{"formula": "MgZr3N4", "sg": "Pm-3m", "case": "face: (4 1 0)", "xc": "r2SCAN meta-GGA", "area fraction of {410} facets in the Wulff shape [%]": 0.0}
{"formula": "calcium ferrite-type CaAl2O4", "sg": "Pnma", "xc": "an estimate of Ce³⁺'s light (r²SCAN+U ΔSCF and a learned potential's force constants)", "estimated Stokes shift for trivalent cerium [eV]": 0.37, "estimated bandwidth of each component of the Ce³⁺ emission doublet at 300 K [meV]": 252}
{"formula": "La2CuGaO6", "sg": "R-3", "xc": "r2SCAN meta-GGA", "shear modulus of elasticity [GPa]": 70, "Young's modulus of elasticity [GPa]": 186}
{"formula": "K3BiO", "sg": "P2_1/m", "xc": "HSE06 hybrid DFT", "calculated band-gap energy [eV]": 1.3}
{"formula": "Rb2Te3", "sg": "Cmc2_1", "xc": "r²SCAN+rVV10", "crystal density [g/cc]": 4.54, "energy relative to competing phases [meV/atom]": -19, "cohesion energy [eV per atom]": 2.69}
{"formula": "RbY3(CN2)5", "sg": "Pnna", "xc": "r2SCAN meta-GGA", "ΔEf [eV per atom]": -0.9}
{"formula": "Ti6TaPd9", "sg": "P4/mmm", "xc": "r2SCAN meta-GGA", "B0 [GPa]": 173}
{"formula": "Mg3SiSe", "sg": "R-3m", "xc": "r²SCAN+rVV10", "volume per atom [A^3/atom]": 23}
{"formula": "NaCdInI2Br2", "sg": "Pnma", "xc": "r2SCAN meta-GGA", "ΔEf [eV per atom]": -1.0}
{"formula": "YAg4SnSb2Te8(121) surface", "sg": "C2/m", "case": "slab: large", "xc": "the study of adsorption in BEEF-vdW (on RPBE's structures)", "BEEF-vdW ensemble uncertainty in the H adsorption energy [eV]": 0.10, "BEEF-vdW ensemble standard deviation of the CO adsorption energy [eV]": 0.15, "Bayesian error estimate (BEEF-vdW) for the difference in hydrogen and CO adsorption energies [eV]": 0.15}
{"formula": "CrVO2F6", "sg": "Cm", "xc": "r²SCAN+rVV10", "crystal density [g/cc]": 3.08, "energy relative to competing phases [meV/atom]": 73, "cohesion energy [eV per atom]": 4.57}
{"formula": "Sc7Ga(AsO4)8", "sg": "I-42m", "xc": "r2SCAN meta-GGA", "crystal density [g/cc]": 4.54, "energy relative to competing phases [meV/atom]": 27, "cohesion energy [eV per atom]": 5.36}